{"compound": "Na3Au3Sb2", "space_group": "R-3m, No. 166", "method": "r2SCAN+rVV10", "V/N [A^3/atom]": 24}
{"compound": "Al2O3", "space_group": "Cmc21, No. 36", "method": "r2SCAN meta-GGA", "V/N [A^3/atom]": 13, "measured": "Al2O3 (R-3c): volume 8.48 Å³/atom (diffraction)"}
{"compound": "CoOF", "space_group": "P21, No. 4", "method": "r2SCAN+U", "V/N [A^3/atom]": 10}
{"compound": "VNiAs", "space_group": "Pnma, No. 62", "method": "r2SCAN+rVV10", "V/N [A^3/atom]": 13}
{"compound": "MgHfO3", "space_group": "R-3, No. 148", "method": "r2SCAN meta-GGA", "V/N [A^3/atom]": 11}
{"compound": "ilmenite-type MgTiO3", "method": "r2SCAN meta-GGA", "V/N [A^3/atom]": 10, "measured": "volume 10.25 Å³/atom (diffraction)"}
{"compound": "C12TeF10", "space_group": "P21, No. 4", "method": "r2SCAN+rVV10", "V/N [A^3/atom]": 13}
{"compound": "InAsTe3", "space_group": "Cmc21, No. 36", "method": "rev-vdW-DF2", "V/N [A^3/atom]": 30}
{"compound": "Ru5ZnSi4", "space_group": "P4/mmm, No. 123", "method": "r2SCAN meta-GGA", "V/N [A^3/atom]": 13}
{"compound": "Co3GeSe5", "space_group": "P2/m, No. 10", "method": "r2SCAN meta-GGA", "V/N [A^3/atom]": 17}
{"compound": "La3Se4", "space_group": "I-43d, No. 220", "method": "r2SCAN meta-GGA", "V/N [A^3/atom]": 27, "measured": "volume 26.45 Å³/atom (diffraction)"}
{"compound": "AgBi5Nb4O18", "space_group": "Cm", "method": "r2SCAN+rVV10", "V/N [A^3/atom]": 13}
{"compound": "Rb6Au2Se", "space_group": "R-3m, No. 166", "method": "r2SCAN+rVV10", "V/N [A^3/atom]": 45}
{"compound": "PbTi3O7", "space_group": "P21/m, No. 11", "method": "HSE06 hybrid DFT", "V/N [A^3/atom]": 12}
{"compound": "ScTiCo2", "space_group": "Fm-3m, No. 225", "method": "r2SCAN meta-GGA", "V/N [A^3/atom]": 14}
{"compound": "W2Fe3Si", "space_group": "P63/mmc", "method": "r2SCAN meta-GGA", "V/N [A^3/atom]": 13}
{"compound": "stibioclaudetite (SbAsO3)", "space_group": "P21/c", "method": "r2SCAN+rVV10", "V/N [A^3/atom]": 16, "measured": "volume 16.33 Å³/atom (diffraction)"}
{"compound": "RbGa3", "space_group": "I-4m2, No. 119", "method": "r2SCAN meta-GGA", "V/N [A^3/atom]": 25}
{"compound": "CuCdF4", "space_group": "I4/mcm, No. 140", "method": "r2SCAN+U", "V/N [A^3/atom]": 12, "measured": "volume 12.21 Å³/atom (293 K, diffraction)"}
{"compound": "digenite (Cu9S5)", "method": "r2SCAN meta-GGA", "V/N [A^3/atom]": 15, "measured": "volume 15.33 Å³/atom (diffraction)"}
{"compound": "Ti3NbC4", "space_group": "Cmmm, No. 65", "method": "r2SCAN meta-GGA", "V/N [A^3/atom]": 10}
{"compound": "MnNiAl2", "space_group": "P4/mmm, No. 123", "method": "r2SCAN meta-GGA", "V/N [A^3/atom]": 13}
{"compound": "Ti3SnO8", "space_group": "P2, No. 3", "method": "r2SCAN+U", "V/N [A^3/atom]": 11}
{"compound": "ZrMn6Sn6", "space_group": "P6/mmm, No. 191", "method": "r2SCAN meta-GGA", "V/N [A^3/atom]": 19}
{"compound": "Hf2Al3", "space_group": "Fdd2", "method": "r2SCAN meta-GGA", "V/N [A^3/atom]": 18}
{"compound": "Ta2WRe", "space_group": "Fm-3m", "method": "r2SCAN meta-GGA", "V/N [A^3/atom]": 16}
{"compound": "Ti7Ni3", "space_group": "P4/mmm, No. 123", "method": "r2SCAN meta-GGA", "V/N [A^3/atom]": 15}
{"compound": "Mn2V3O8", "space_group": "P63mc, No. 186", "method": "r2SCAN meta-GGA", "V/N [A^3/atom]": 11}
{"compound": "Y2CuSe", "space_group": "R-3m", "method": "r2SCAN meta-GGA", "V/N [A^3/atom]": 24}
{"compound": "Ag2SiF6", "space_group": "C2/m, No. 12", "method": "r2SCAN meta-GGA", "V/N [A^3/atom]": 13}
{"compound": "CsK2CoO2", "space_group": "I4/mmm, No. 139", "method": "r2SCAN meta-GGA", "V/N [A^3/atom]": 22}
{"compound": "Ca2Pd2Ge", "space_group": "Fdd2", "method": "r2SCAN meta-GGA", "V/N [A^3/atom]": 21}